compound  symmetry  case  theory  remark  result  observed
Co4NbTi  F-43m  substitutional vanadium on the Nb site, 1 in 4  DFT (PBE)  -  substitution energy E_sub 0.5 eV  -
AlZr3  -  (0001) slab, about 10 Å thick, with Na for the outermost Zr  DFT (r2SCAN)  -  average DOS within approximately ±0.2 eV of the Fermi level 0.823 states/eV per atom  -
HfO5W  Pm  substitutional N on the O site (site 4 of 5), 10% N  DFT (r2SCAN)  -  cell parameter a 3.957 Å; b 3.818 Å; c-axis lattice parameter 6.583 Å; mean distance between the dopant and its 3 nearest neighbours 2.083 Å; lattice volume change on a per-atom basis 3.185 %  -
In2Sb2SeTe5  -  nanosheet  DFT (r2SCAN)  doubtful  electron affinity (EA) 4.4 eV  -
ScN (scandium nitride)  -  (001) slab, about 9 Å thick, with Y for the outermost Sc  HSEsol  -  theoretical band gap E_g 1.0 eV  -
AgTa3  Pm-3n  neutral Ta antisite on the Ag site, 32-atom cell, Ag-rich  DFT (PBEsol)  -  E_form -1.9 eV  -
AsHgNaSb3Sc3  R3m  -  DFT (PBE)  -  ρ 4.589 g cm⁻³; average nearest-neighbour interatomic distance 2.782 Å; cell parameter a 9.482 Å; c-axis lattice parameter 11.13 Å; mean nearest-neighbour (NN) distance of antimony for a coordination number of 5 2.913 Å; mean nearest-neighbour (NN) distance of arsenic for a coordination number of 5 2.735 Å  -
Si3C2Ge  I-4m2  -  MACE-MPA-0 (machine-learned potential)  -  G_H 65.55 GPa; Young's modulus E in the Hill approximation 170.7 GPa; elastic constant C11 243.8 GPa; elastic constant C12 69.60 GPa; elastic constant C13 111.0 GPa; elastic constant C33 226.1 GPa  -
alpha-quartz silica (0001)  -  11.0 Å film  HSE06@PBE  -  ionization potential (IP) 9.8 eV  SiO2 (amorphous): ionisation energy 9.4 eV
GeRu2Si (001)  P21  14.3 Å film  PET-MAD-S 1.6 (machine-learned potential)  -  γ_surf 2.3 J/m^2  -
YScTaNbO8  C2  -  DFT (PBE)  -  cell volume per atom 12 A^3/atom  -
GaIn5SSe5  Cm  -  PET-OMat-S+D3(BJ) (machine-learned potential)  -  lowest q = 0 optical phonon frequency ν_opt (minus sign if imaginary) 41.28 cm⁻¹  -
GaSe  -  sheet  DFT (LDA)  -  theoretical largest gap near E_F 1.800 eV; theoretical E_LUMO − E_HOMO 1.800 eV  -
Al2GaSb3 (11-20)  P3m1  8.7 Å film  DFT (r2SCAN)  -  theoretical band gap E_g 1.0 eV  -
rutile titanium dioxide (110)  P42/mnm  9.7 Å film  r2SCANh  -  ionization potential (IP) 8.3 eV  ionisation energy 8.2 eV ((110) face)
BiI2Mn2SbSe4  Cm  -  DFT (LDA)  -  cell volume per atom 26 A^3/atom  -
HfZrO4  P21/m  -  DFT (PBE)  -  ΔH_f -3.4 eV per atom  -
AlTaO4 (aluminum tantalate)  C2/c  -  DFT (PBEsol)  -  ΔH_f -2.9 eV per atom  -
AlGa2InO6  R3  -  DFT (LDA)  -  energy of mixing ΔE_mix (reference states: In3AlO6 and Ga3AlO6, both in space group R3) 16.22 meV atom⁻¹  -
Mo2S2SeTe  P3m1  neutral vacant Te site, 24-atom cell  PBE+D3(BJ)  -  average outward displacement of the defect's nearest neighbors -0.055 Å; maximum change in position of a host atom 0.086 Å  -
AlGaNP  P3m1  -  DFT (PBEsol)  -  ΔH_f -0.4 eV per atom  -
La4MgOS6  P63mc  neutral Mg antisite on the La site (10-fold site), 24-atom cell  DFT (PBE)  doubtful  total magnetization of the cell 0.001 μ_B; maximum site-projected spin moment 0.000 μ_B  -
AuLa  Cmcm  substitutional Li on the Au site, under -0.5% of biaxial strain in the (001) plane, 1 in 12  DFT (PBEsol)  -  substitution energy E_sub 1.8 eV  -
Li2HfO3 (lithium hafnate)  C2/c  (010) slab, 13.4 Å film  DFT (PBE)  doubtful: it includes the strain energy of another functional's geometry  γ_surf 2.5 J/m^2  -